CdCl2 [R-3m] | r2SCAN+rVV10 | volume: 24.7 Å³/atom; vs measured: volume 24.94 Å³/atom (diffraction)
orthorhombic GaZn2AgS4 [Pmn21, #31] | SCAN | computed bandgap: 2.06 eV
AlB3N4 [R3m] | rVV10 | computed direct gap Eg,dir: 0.353 eV
tetragonal SnZnO2 [P4mm, #99] | revPBE+D3(BJ) | direction-averaged hole mass mh (harmonic mean): 1.049 mₑ
tetragonal TaYO4 [P-4m2, #115] | GGA-PBEsol | crystallographic density Dx: 8.217 g/cc | ⟨dNN⟩: 2.097 Å | lattice parameter a: 3.556 Å | unit cell dimension c: 5.336 Å | average distance from the Y site to its 4 nearest neighbors: 2.172 Å; vs measured: TaYO4 (phase not stated): density 7.5 g/cm³ (Nb-activated phosphor)
trigonal Sc2Ge2S5 [P-3m1, #164] | rev-vdW-DF2 | electron band mass: 0.37 mₑ
MgHgS10 [C2/m] | HSE | computed direct gap Eg,dir: 0.945 eV
orthorhombic CoSi [Pmmn, #59] | MACE-MPA-0 (machine-learned potential) | ΔHf: -0.42 eV atom⁻¹; vs measured: CoSi (P213): formation enthalpy -100.4 kJ/mol (298 K)
orthorhombic Hf2PbCaO6 [Amm2, #38] | HSE | computed direct gap Eg,dir: 4.477 eV
rock-salt YbSe [Fm-3m, #225], +1% (001) biaxial strain | PET-OMat-S+D3(BJ) (machine-learned potential) | volume: 22.1 Å³/atom; vs measured: unstrained YbSe (Fm-3m): volume 26.09 Å³/atom (diffraction)
orthorhombic Cu2YKO4 [Amm2, #38] | DFT-LDA | DOS within ~0.2 eV of EF: 0.159 states/eV per atom | near-EF spin polarization: -50.93 %
monoclinic Pt2Ir2GeSi3 [Pm, #6], +1% (001) biaxial strain | r²SCAN | DOS within ~0.2 eV of EF: 0.138 states/eV per atom | strain energy: 3.186 meV/atom | average in-plane stress (tensile positive): 3.392 GPa